Calculated properties

Formula	Symmetry	Case	measured	Functional	Result
TaTi3C2Si2	Pmm2, #25	at a pressure of 6 GPa	-	DFT (r2SCAN)	lattice parameter a 2.990 Å; lattice parameter b 5.650 Å; cell length c 6.334 Å; crystal density 6.282 g/cm³; avg. NN distance r_NN 2.264 Å; shortest Si–neighbor distance in the first coordination shell 2.606 Å
C8H18N2O4	C2/m, #12	at a pressure of 4.5 GPa	C8H18N2O4 (C2/m): a = 13.17, b = 7.182, c = 5.798 Å (single crystal, 298 K, single-crystal X-ray diffraction, on the paper's own axes)	r²SCAN+D3(BJ)	lattice parameter a 13.15 Å; lattice parameter b 6.114 Å; cell length c 5.488 Å; crystal density 1.591 g/cm³; avg. NN distance r_NN 1.113 Å; shortest H–neighbor distance in the first coordination shell 1.053 Å
C34H20F4O2	P-1, #2	at a pressure of 3 GPa	C34H20F4O2 (P-1): a = 6.081, b = 9.267 Å (single crystal, 93.1 K, single-crystal X-ray diffraction, on the paper's own axes)	r²SCAN+D3(BJ)	lattice parameter a 5.833 Å; lattice parameter b 8.788 Å; cell length c 11.15 Å; crystal density 1.748 g/cm³; avg. NN distance r_NN 1.173 Å; shortest C–neighbor distance in the first coordination shell 1.075 Å
Ag3ZrSe4	Fmm2, #42	-	-	DFT (PBEsol)	lattice parameter a 8.340 Å; lattice parameter b 8.376 Å; cell length c 12.05 Å; crystal density 5.766 g/cm³; avg. NN distance r_NN 2.555 Å